First-principles data

trigonal CaCu$_2$AsSb (P3m1) / PBEsol / incompressibility 65 GPa
rhombohedral strontium tin zirconium oxide (SrSnZr$_2$O$_6$) (R3) / SCAN / hole eff. mass (directional harmonic avg.) 1.261 m0
tetragonal lanthanum neodymium bismuth oxide (LaNdBiO$_2$) (P4/mmm) / HSE06 / calculated energy band gap 0.0 eV
orthorhombic C$_2$N$_2$Te$_3$ (Pnma) / r2SCAN+D3(BJ) / conduction-band effective mass 0.64 m0
cubic BaSi$_2$ (barium silicide) (P4$_3$32), +1.5% biaxial strain in the (001) plane / WC (remark: without LO-TO splitting) / top zone-centre optical mode 357 cm⁻¹ [experiment: BaSi2 (orthorhombic, Pnma): highest zone-centre phonon = 486 cm⁻¹ (film, Raman microscopy)]
gamma-glycine (C$_2$H$_5$NO$_2$) (P3$_1$), at 1 GPa / PBEsol+D3(BJ) / calculated energy band gap 5.0 eV [experiment: C2H5NO2 (P31) at ambient pressure: optical gap = 4.86 eV (UV-vis transmission)]
trigonal yttrium aluminum silicide (YAlSi$_2$) (P$\bar{3}$m1) / OFR2 / ΔH$_f$ -0.5 eV/atom
hexagonal Ni-Cu compound Ni$_5$Cu (P$\bar{6}$m2) / HSE06 / density of states within about 0.2 eV of the Fermi energy 0.295 states/eV per atom / spin polarization near E$_F$ -24.56 % / largest atomic spin magnetic moment 1.059 μB